Computed values

rock-salt ScP (Fm-3m), at 4 GPa / r2SCAN meta-GGA / N(E) within ~0.2 eV of EF: 0.107 states/eV per atom / intraband plasma frequency ωp (isotropic average): 2.922 eV / ⟨ρλ⟩ (orientational average): 44.14 10⁻¹⁶ Ω m²
CsCl-type RuAl / DFT (PBEsol) / N(E) within ~0.2 eV of EF: 0.773 states/eV per atom / intraband plasma frequency ωp (isotropic average): 7.868 eV / ⟨ρλ⟩ (orientational average): 5.527 10⁻¹⁶ Ω m²
hcp Y (P63/mmc) / WC / N(E) within ~0.2 eV of EF: 1.948 states/eV per atom
Mo (Im-3m, #229), under +1.5% shear between [001] and [110] / DFT (PBE) / N(E) within ~0.2 eV of EF: 0.632 states/eV per atom / mean Fermi speed: 7.746 10⁵ m/s / intraband plasma frequency ωp (isotropic average): 8.532 eV / ⟨ρλ⟩ (orientational average): 6.099 10⁻¹⁶ Ω m² / shear component of the stress tensor: 1.636 GPa [experiment: Mo (Im-3m): product of resistivity and mean free path = 7.7 10⁻¹⁶ Ω m² (film, 295 K, by Fuchs' model, Fuchs-Sondheimer fit of resistivity against thickness); unstrained Mo (Im-3m): plasma energy = 7.46 eV (by Drude fit to optical constants)]